Within DFT-PBE, thallium(I) chloride (space group Pm3̄m, cubic) is found to have an elastic tensor component C33 of 40.0 GPa, an elastic tensor component C44 of 5.3 GPa and an elastic tensor component C66 of 5.3 GPa. When it is measured, the C44 is 7.6 GPa (single crystal).
Within r2SCAN0, zinc-blende ZnSe (space group F4̄3m, cubic) is found to have a formation enthalpy of -0.98 eV/atom. When it is measured, the formation enthalpy is -38 kcal/mol, or -0.824 eV/atom (298 K).
Ag8SiS6 (space group Pna21) was studied in DFT-r2SCAN (remark: it relaxed far from the starting structure), where its unit-cell parameter a equals 15.082 Å, its b-axis length equals 7.466 Å and its unit cell dimension c equals 10.564 Å. In experiments on Ag8SiS6 (Pna21), a = 15.024, b = 7.428, c = 10.533 Å (diffraction, on the paper's own axes).
tetragonal TlSe (space group I4/mcm) was studied in r2SCANh, where its calculated bandgap equals 0.86 eV. As measured, it has a band gap of 0.74 eV (298 K).
Cs₂Ag₂TiS₄ (space group P4₂/mcm, tetragonal) was studied in DFT-PBE, where its unit-cell parameter a equals 6.096 Å and its unit cell dimension c equals 14.008 Å. Measurements on Cs2Ag2TiS4 (P42/mcm) find a = 6.024, c = 13.566 Å (153 K, X-ray diffraction).
Within HSEsol, BaEr₂ZnO₅ (space group Pnma, orthorhombic) (remark: of the electrons alone, at long wavelengths) is found to have an optical refractive index of 2.00 and a refractive index anisotropy (Δn) of 0.0138.
Within vdW-DF2, cubic perovskite calcium titanate is found to have a formation enthalpy of -3.43 eV/atom. Experimentally, CaTiO3 (Pnma) has a formation enthalpy of -1658.5 kJ/mol, or -3.4379 eV/atom (298 K).
ilmenite magnesium titanate was studied in r2SCAN0 (remark: the highest of several in any direction), where its νLO(Γ) equals 854 cm^-1.
Within r2SCAN+D4, geversite (platinum diantimonide) is found to have a compression modulus of 122 GPa.
A15 Nb3Pb (space group Pm-3n) was studied in AM05, where its mean atomic volume equals 18.6 Å^3/atom. Experiment gives Nb3Pb (Pm-3n) a volume of 18.30 Å³/atom (diffraction).
Within HSEsol, Tl-2212 (Tl-2212) is found to have a mean atomic volume of 14.4 Å^3/atom. Experimentally, Tl2Ba2CaCu2O8 (I4/mmm) has a volume of 14.52 Å³/atom (diffraction).
rock-salt SmTe (space group Fm-3m) (4f electrons in the valence) was studied in revPBE, where its mean atomic volume equals 35.6 Å^3/atom.
tetragonal CsAuBr₃ perovskite (space group I4/mmm, tetragonal) was studied in DFT-r2SCAN, where its unit-cell parameter a equals 7.793 Å and its unit cell dimension c equals 11.496 Å. In experiments on it, a = 7.787 Å (tetragonal distorted perovskite, single crystal, 298 K, single-crystal X-ray diffraction).
Within DFT-HSE06, terbium orthoferrite (space group Pnma, orthorhombic) (on the r2SCAN+D4 structure) (remark: on the structure from r²SCAN+D4, of the electrons alone, at long wavelengths) is found to have an optical refractive index of 2.24 and a refractive index anisotropy (Δn) of 0.0477.
Th3P4-type La₃S₄ was studied in SCAN, where its compression modulus equals 80 GPa. When it is measured, the bulk modulus is 71.3 GPa (experimental value quoted in Table 1).
RbCaF3 (space group Pm-3m) was studied in HSEsol, where its calculated direct band gap equals 8.79 eV. As measured, it has a band gap of 10.9 eV.
zinc-blende mercury selenide (space group F4̄3m, cubic) was studied in vdW-DF2, where its isotropic shear modulus equals 9.75 GPa, its Young's modulus (isotropic average) equals 26.6 GPa, its ν (polycrystalline) equals 0.364, its elastic tensor component C11 equals 39.2 GPa, its elastic tensor component C12 equals 29.5 GPa and its elastic tensor component C13 equals 29.5 GPa. Experiment gives HgSe (F-43m) a shear modulus of 14.8 GPa (isotropic average of measured elastic constants), a Poisson's ratio of 0.361 (isotropic average of measured elastic constants), a C11 of 62.2 GPa (ultrasonic wave velocities) and a C12 of 43.1 GPa (single crystal, 298 K).
K₂PdSe₁₀ (space group Pbam, orthorhombic) was studied in r2SCAN+D4, where its formation enthalpy equals -0.45 eV/atom.
magnetite (ferroferric oxide) (space group Fd3̄m, cubic) was studied in HSE06+D3 (remark: D3 may have made this false), where its local spin moment on Fe equals 3.98 μB. In experiments on it, the ordered moment is 3.6 μB (single crystal, for Fe, 298 K, B (octahedral) site, possibly 1.2% Ti, room temperature uncertain).
hcp gadolinium (space group P6₃/mmc, hexagonal) was studied in BLYP, where its mean atomic volume equals 34.2 Å^3/atom. Experiment gives Gd (P63/mmc) a volume of 33.05 Å³/atom (106 K, diffraction).
half-Heusler DyNiSb was studied in DFT-PBE, where its formation enthalpy equals -0.91 eV/atom.
Within HSE06+D3, Ni₂NbAl (space group Fm3̄m, cubic) is found to have a total magnetic moment per atom of 0.00 Bohr magnetons per atom.
Within DFT-PBEsol, calcium hexaboride (space group Pm3̄m, cubic) is found to have a mean atomic volume of 10.0 Å^3/atom. In experiments on it, the volume is 10.17 Å³/atom (diffraction).
orthorhombic iron ditelluride was studied in DFT (LDA), where its unit-cell parameter a equals 5.135 Å, its b-axis length equals 6.114 Å and its unit cell dimension c equals 3.804 Å. Experimentally, it has a = 5.29, b = 6.27, c = 3.86 Å (on the paper's own axes).
Within DFT-HSE06, Mn₃Sn (space group P6₃/mmc, hexagonal) is found to have a formation enthalpy of -0.05 eV/atom.
Within r2SCAN+D3, C15 ZrCo₂ is found to have a unit-cell parameter a of 6.909 Å. Experiment gives it a = 6.9 Å (C15).
Within MS2, ordoñezite (zinc antimonate) is found to have a formation enthalpy of -1.46 eV/atom.
Within optB86b-vdW, alpha-Al2O3 (space group R-3c) is found to have an elastic tensor component C33 of 466 GPa, an elastic tensor component C44 of 141 GPa and an elastic tensor component C66 of 156 GPa. Measurements on Al2O3 (R-3c) find a C33 of 498 GPa (corundum, single crystal, 293 K, ultrasonic), a C44 of 146 GPa (α (sapphire), single crystal) and a C66 of 170.5 GPa (corundum, single crystal).
Within r2SCAN+rVV10, bismuth orthosilicate (space group I4̄3d, cubic) is found to have a formation enthalpy of -2.23 eV/atom.
Within revTPSS, rock-salt barium oxide is found to have a long-wavelength transverse optical (TO) phonon frequency of 91.4 cm^-1. As measured, it has a zone-centre TO phonon of 146 cm⁻¹.
natrotantite (Na₂Ta₄O₁₁) was studied in optB86b-vdW, where its unit-cell parameter a equals 6.224 Å and its unit cell dimension c equals 36.823 Å. When it is measured, a = 6.209, c = 36.609 Å (natrotantite).
Al2SiO4(OH)2 (space group Pnma) was studied in vdW-DF3-opt2, where its mean atomic volume equals 8.2 Å^3/atom.